Q: What does rVV10 give for SnReS3Se (space group P3m1, #156) (remark: without LO-TO splitting)?
A: The ω_max(Γ) is 354 1/cm.

Task: estimate the PBEsol result for In4GaP3As2 (space group R3m, #160) (remark: without LO-TO splitting).
Answer: ω_max(Γ) 326 1/cm

Q: What does PET-OMat-S (machine-learned potential) give for GeSi8C (space group R3m, #160) (+1.5% biaxial strain in the (10-10) plane, other dimensions held) (remark: without LO-TO splitting)?
A: The ω_max(Γ) is 707 1/cm.

Task: estimate the PET-OMAD-S (machine-learned potential) result for Ti4AlGe (space group I422, #97) (remark: without LO-TO splitting).
Answer: ω_max(Γ) 409 1/cm

Q: What does HSE06 give for LiTlGeF6 (space group P312, #149) (remark: without LO-TO splitting)?
A: The ω_max(Γ) is 612 1/cm.

Q: What does r²SCAN give for B4PAs2Sb (space group R3m) (+0.5% biaxial strain in the (11-20) plane) (remark: without LO-TO splitting)?
A: The ω_max(Γ) is 771 1/cm.

Q: What does PET-OMat-S (machine-learned potential) give for NbPt (space group P2/m, #10) (on the lattice of NbCu) (remark: without LO-TO splitting)?
A: The ω_max(Γ) is 270 1/cm.

Q: What does r²SCAN give for Al7PAs6 (space group R3m) (remark: without LO-TO splitting)?
A: The ω_max(Γ) is 448 1/cm.

Task: estimate the r2SCAN+D3(BJ) result for Mg2Al2S3Te2 (space group P-3m1, #164) (-2.4% biaxial strain in the (0001) plane) (remark: without LO-TO splitting).
Answer: ω_max(Γ) 585 1/cm

Task: estimate the HISS result for InNbCu4 (space group F-43m) (remark: without LO-TO splitting).
Answer: ω_max(Γ) 305 1/cm

Q: What does PBEsol give for WGe2 (tungsten digermanide) (space group I4/mmm, #139) (remark: without LO-TO splitting)?
A: The ω_max(Γ) is 269 1/cm.

Q: What does PBEsol give for β-cristobalite silicon(IV) oxide (space group I-42d, #122) (+1.5% shear strain between [110] and [001]) (remark: without LO-TO splitting)?
A: The ω_max(Γ) is 1104 1/cm.
Experiment gives unstrained SiO2 (rutile (stishovite), P42/mnm) a highest zone-centre phonon of 967 cm⁻¹ (Raman scattering).

Q: What does PBEsol give for ZnSn2 (space group C2/m, #12) (remark: without LO-TO splitting)?
A: The ω_max(Γ) is 147 1/cm.

Task: estimate the LDA result for CdHg2ZnTe4 (space group P-4m2) (remark: without LO-TO splitting).
Answer: ω_max(Γ) 177 1/cm

Q: What does r²SCAN give for MgRuSn2O6 (space group C2/m) (remark: doubtful: it relaxed to a cell whose proportions differ from the given one's by over 8%; without LO-TO splitting)?
A: The ω_max(Γ) is 664 1/cm.

Task: estimate the PET-OMat-S (machine-learned potential) result for InBPAs (space group Pmm2, #25) (remark: without LO-TO splitting).
Answer: ω_max(Γ) 580 1/cm

Q: What does PBEsol give for Ti3Pt (space group Pm-3n) (+2% biaxial strain in the (111) plane, other dimensions held) (remark: without LO-TO splitting)?
A: The ω_max(Γ) is 296 1/cm.

Q: What does PBEsol give for Rb3TeF (space group Pm-3m) (+2% biaxial strain in the (001) plane) (remark: without LO-TO splitting)?
A: The ω_max(Γ) is 201 1/cm.

Task: estimate the SOGGA result for ZnCo2Ga (space group Fm-3m, #225) (remark: without LO-TO splitting).
Answer: ω_max(Γ) 274 1/cm

Q: What does PBEsol give for Mg3Cd2ZnTe6 (space group P-4m2, #115) (remark: without LO-TO splitting)?
A: The ω_max(Γ) is 284 1/cm.

Task: estimate the PET-OMAD-S (machine-learned potential) result for MnCo (space group Pmma, #51) (at 4 GPa) (remark: without LO-TO splitting).
Answer: ω_max(Γ) 315 1/cm

Q: What does PBEsol give for BeGeSb2 (space group I-42d, #122) (remark: without LO-TO splitting)?
A: The ω_max(Γ) is 502 1/cm.

Task: estimate the PBEsol result for SrAl2O4 (strontium monoaluminate) (space group Fd-3m, #227) (remark: without LO-TO splitting).
Answer: ω_max(Γ) 751 1/cm

Q: What does PBEsol give for ZnV4GaC2 (space group P-6m2, #187) (remark: without LO-TO splitting)?
A: The ω_max(Γ) is 738 1/cm.